Simulation summary

Formula & Symmetry & Case & experiment & Theory & Remark & Result \\
\hline
orthorhombic MnCdTe$_2$ & Pmn2$_1$ & (100) facet, 6.9 Å film & - & PBE+U & not the ground state & largest single-site spin moment (m$_{max}$) 4.566 μB \\
monoclinic RhTiCl$_6$ & C2 & isolated sheet, 1 layer & - & DFT (LDA) & doubtful: the cell's symmetry or starting geometry may have kept it from a lower structure & largest single-site spin moment (m$_{max}$) 0.556 μB \\
β-manganese(IV) oxide & - & - & ordered moment 2.34 μB (rutile, for Mn, neutron scattering) & DFT-PBEsol & not the ground state & largest single-site spin moment (m$_{max}$) 2.694 μB \\
cubic tungsten trisulphide (WS$_3$) & Pm$\bar{3}$m & vanadium substituting for tungsten, 1 in 8 & - & DFT-PBEsol & - & largest single-site spin moment (m$_{max}$) 0.042 μB \\
RbCaF3 & Pm-3m & neutral Rb vacancy, 40-atom cell & - & DFT-PBEsol & doubtful: the cell's symmetry or starting geometry may have kept it from a lower structure & largest single-site spin moment (m$_{max}$) 0.051 μB \\
monoclinic Al$_4$GaInN$_6$ & Cm & neutral hydrogen interstitial (H$_{i}$), 36-atom cell & - & revTPSS & - & largest single-site spin moment (m$_{max}$) 0.156 μB \\
Ba2CoO4 & Pnma & - & Ba2CoO4 (P21/c): ordered moment 2.69 μB (for Co, at 5 K, by neutron diffraction, on a single crystal) & DFT-PBE & not the ground state & largest single-site spin moment (m$_{max}$) 2.965 μB \\
NiTiCl6 & R3 & sheet, 1 layer & - & rev-vdW-DF2 & - & largest single-site spin moment (m$_{max}$) 1.392 μB \\
tetragonal Cr$_2$BaAs$_2$ & I4/mmm & (101) facet, 3.9 Å film & - & DFT-PBE & not the ground state & largest single-site spin moment (m$_{max}$) 3.561 μB \\
MnWO4 & P2/c & - & ordered moment 4.42 μB (for Mn) & DFT-PBE & - & largest single-site spin moment (m$_{max}$) 4.376 μB \\
rhombohedral RuLaSr$_2$O$_6$ & R$\bar{3}$ & - & - & DFT-PBEsol & not the ground state & largest single-site spin moment (m$_{max}$) 1.507 μB \\
orthorhombic AlVLi$_2$O$_4$ & Pmmn & (100) facet, 10.1 Å film & - & PBE+U & - & largest single-site spin moment (m$_{max}$) 1.901 μB \\
spinel tricobalt tetraoxide & - & - & ordered moment 3.26 μB (spinel, powder, for Co, 4.2 K, neutron diffraction) & DFT-PBE & - & largest single-site spin moment (m$_{max}$) 2.287 μB \\
Al11GeH36 & C2/m & - & - & revPBE & doubtful & largest single-site spin moment (m$_{max}$) 0.039 μB \\
orthorhombic Al$_6$Co$_2$RhCu$_3$ & Cmmm & - & - & LAK & doubtful & largest single-site spin moment (m$_{max}$) 1.166 μB \\
rhombohedral NiO$_8$ICl & R3 & - & - & DFT (LDA) & - & largest single-site spin moment (m$_{max}$) 1.530 μB \\
monoclinic V$_2$CdMnO$_7$ & C2 & - & - & r²SCAN+rVV10 & - & largest single-site spin moment (m$_{max}$) 4.010 μB; Mn$_2$V$_2$O$_7$–Cd$_2$V$_2$O$_7$ mixing energy (C2/m endmembers as reference) 1.573 meV per atom \\
K2MgMnF6 & C2/m & (110) surface, 12.4 Å film & - & DFT-r2SCAN & - & largest single-site spin moment (m$_{max}$) 4.208 μB \\
rhombohedral manganese selenophosphate (MnPSe$_3$) & R$\bar{3}$ & isolated sheet, 1 layer & - & r²SCAN+rVV10 & not the ground state & largest single-site spin moment (m$_{max}$) 4.367 μB \\
Al7AsSb6 & R3m & neutral Al vacancy (site 3 of 7), 42-atom cell & - & DFT (LDA) & - & largest single-site spin moment (m$_{max}$) 0.199 μB \\
monoclinic FeKSe$_2$ & C2/c & - & ordered moment 3 μB (for Fe, moment perpendicular to chain) & r²SCAN+rVV10 & - & largest single-site spin moment (m$_{max}$) 3.334 μB \\
grattarolaite (Fe$_3$PO$_7$) & R3m & - & ordered moment 4.3 μB (rhombohedral, non-centrosymmetric, powder, for Fe) & DFT-PBEsol & not the ground state & largest single-site spin moment (m$_{max}$) 4.045 μB \\
Na2CuF4 & P21/c & - & - & DFT-PBEsol & - & largest single-site spin moment (m$_{max}$) 0.694 μB \\
alpha-molybdenum(III) chloride & C2/m & - & - & DFT-PBEsol & - & largest single-site spin moment (m$_{max}$) 0.756 μB \\
orthorhombic Ba$_2$OI$_2$ & Ibam & tellurium substituting for iodine (Te$_{I}$), 25% Te & - & DFT-PBE & doubtful & largest single-site spin moment (m$_{max}$) 0.365 μB \\
orthorhombic Ni$_2$CoMn & Pmmm & (110) facet, 4.1 Å film & - & DFT-PBE & - & largest single-site spin moment (m$_{max}$) 3.632 μB \\
GeBi2Sb2Te7 & P3m1 & neutral Bi vacancy (site 1 of 2), 48-atom cell & - & rVV10 & - & largest single-site spin moment (m$_{max}$) 0.097 μB \\
rhombohedral TiBi$_2$NiS$_6$ & R3 & - & - & PBE+U & not the ground state & largest single-site spin moment (m$_{max}$) 1.565 μB \\
CdMnZnTe3 & Imm2 & - & - & PW91+U & - & largest single-site spin moment (m$_{max}$) 4.509 μB \\
tetragonal ordered SrHf$_{0.5}$Ti$_{0.5}$O$_3$ & I4/m & nitrogen substituting for oxygen (N$_{O}$) (6-fold site), 16.7% N & - & DFT-PBEsol & doubtful & largest single-site spin moment (m$_{max}$) 0.479 μB \\
rhombohedral GaCrO$_3$ & R32 & - & - & DFT-PBE & - & largest single-site spin moment (m$_{max}$) 2.571 μB \\
orthorhombic NbVO$_4$ & Imm2 & (100) facet, 3.9 Å film & - & DFT-PBEsol & - & largest single-site spin moment (m$_{max}$) 1.109 μB \\